Computed values

crystal & space group & case & functional & remark & result & experiment \\
\hline
K$_{2}$CdGe & Cmcm & at 2 GPa & SCAN+rVV10 & doubtful: the gap is so narrow that the bands may be crossed or inverted & theoretical band gap 0.1 eV & - \\
Mo$_{2}$CrRuN$_{4}$ & P$\bar{3}$m1 & - & TM & - & density of states within about 0.2 eV of the Fermi level 0.736 states/eV per atom & - \\
CoNi$_{5}$Al & I4mm & on the lattice of CoCu5Al & PBEsol & - & magnetic moment 0.6 μB/atom & - \\
BeAs$_{2}$ & C2/c & at 12 GPa & HSE06 & - & volume 17 Å³/atom & - \\
AlTi2BiO6 & I4mm & - & WC & - & magnetic moment 0.2 μB/atom & - \\
orthorhombic AgCNS & - & +1% biaxial strain in the (001) plane & PBEsol & - & hole mass (harmonic mean over directions) 0.785 m_e; energy relative to the unstrained cell 0.172 meV/atom; mean in-plane stress, positive in tension 0.256 GPa & - \\
Ni$_{2}$AgPb & P4/mmm & - & r2SCAN & - & formation energy 0.3 eV/atom & - \\
Tl$_{4}$CdHgSi$_{2}$Se$_{8}$ & P$\bar{4}$2m & on the lattice of Tl4CdHgSi2Te8 & evGW0@r²SCAN & doubtful & extinction coefficient at 589 nm 0.025 & - \\
Cr$_{2}$S$_{2}$ClI & Pmm2 & - & LDA & - & largest spin moment on one atom 2.747 μB & - \\
NbW$_{2}$B$_{6}$ & R$\bar{3}$m & - & r2SCAN & - & volume 9 Å³/atom & - \\
HfZr2S3Se3 & Cm & - & HLE16 & - & hole mass (harmonic mean over directions) 0.466 m_e & - \\
Ca2N & R-3m & - & rev-vdW-DF2 & without LO-TO splitting & highest zone-center phonon 404 cm-1 & - \\
Y$_{3}$Ni$_{3}$Zn$_{2}$N$_{2}$ & R$\bar{3}$m & - & r2SCAN & - & volume 16 Å³/atom & - \\
Pt2Sn3 & R-3c & - & r2SCAN & - & volume 23 Å³/atom & Pt2Sn3 (P63/mmc): volume 21.08 Å³/atom (diffraction) \\
Nb$_{3}$Au$_{2}$ & I4/mmm & - & HSE06 & - & density of states within about 0.2 eV of the Fermi level 0.529 states/eV per atom & - \\
AuCuBr$_{6}$ & R$\bar{3}$ & -3% biaxial strain in the (0001) plane & r2SCAN & - & lattice constant a 6.380 Å; lattice constant c 17.72 Å; density 5.902 g/cm³; mean distance to the nearest neighbour 2.538 Å; shortest distance from Au to its first shell of neighbours 2.570 Å; longest distance from Au to its first shell of neighbours 2.570 Å & - \\
Hf$_{2}$TiPd$_{4}$P$_{4}$ & Pm & -1.5% uniaxial strain along [001] & r2SCAN & - & lattice constant a 6.396 Å; lattice constant b 3.765 Å; lattice constant c 7.313 Å; density 9.001 g/cm³; mean distance to the nearest neighbour 2.433 Å; shortest distance from Ti to its first shell of neighbours 2.441 Å & - \\
Pt$_{2}$Cu$_{3}$Al$_{5}$ & P4/mmm & - & r2SCAN & - & density of states within about 0.2 eV of the Fermi level 0.250 states/eV per atom & - \\
WMoO$_{6}$ & P3m1 & - & HSE06 & - & theoretical smallest direct gap 3.069 eV & - \\
C$_{14}$H$_{4}$S$_{12}$ & P$\bar{1}$ & at 6 GPa & HSE06+D3(BJ) & - & theoretical smallest direct gap 1.480 eV & - \\
Co$_{4}$NiPt$_{4}$Cu & Cm & at 4.5 GPa & r2SCAN & - & density of states within about 0.2 eV of the Fermi level 0.807 states/eV per atom; spin polarisation near the Fermi level -60.33 %; largest spin moment on one atom 2.132 μB & - \\
Hf$_{3}$NbO$_{8}$ & P$\bar{4}$m2 & -2.25% biaxial strain in the (001) plane & MS2 & - & theoretical band gap 0.0 eV & - \\
Hf$_{2}$Zr$_{3}$N$_{4}$ & P$\bar{3}$m1 & +1.5% biaxial strain in the (0001) plane & r²SCAN-L & doubtful: the average over energy may be far from the value at the Fermi level itself, and can even change the other way & density of states within about 0.2 eV of the Fermi level 0.443 states/eV per atom & - \\
Mo$_{5}$Al$_{2}$C$_{2}$N & R$\bar{3}$m & - & PBEsol & - & formation energy -0.2 eV/atom & - \\
Sn$_{3}$GeSi$_{2}$ & C222 & - & LDA & - & theoretical band gap 0.2 eV & - \\
Pd5Au & Cmmm & - & MACE-MPA-0 (machine-learned potential) & - & bulk modulus 142 GPa & - \\
Sr$_{3}$Ga$_{2}$As$_{4}$ & C2/m & +1% uniaxial strain along [010] & BEEF-vdW & - & theoretical band gap 0.0 eV & - \\
Ni$_{3}$Fe & Pmmn & - & HSE06 & - & theoretical band gap 0.0 eV & - \\
Sc$_{3}$Cu & Pm$\bar{3}$m & - & optB88-vdW & doubtful: the average over energy may be far from the value at the Fermi level itself, and can even change the other way & density of states within about 0.2 eV of the Fermi level 1.722 states/eV per atom & - \\
YRu$_{2}$GeP & I4mm & - & OFR2 & doubtful: it includes the strain energy of another functional's geometry & formation energy -0.9 eV/atom & - \\
C$_{24}$H$_{16}$S$_{2}$ & P2$_{1}$/c & at 2 GPa & rVV10 & - & volume 9 Å³/atom & C24H16S2 (P21/c) at ambient pressure: volume 10.14 Å³/atom (293 K, diffraction) \\
Ge3Si3N8 & R3 & - & SCAN+rVV10 & - & theoretical band gap 3.4 eV & - \\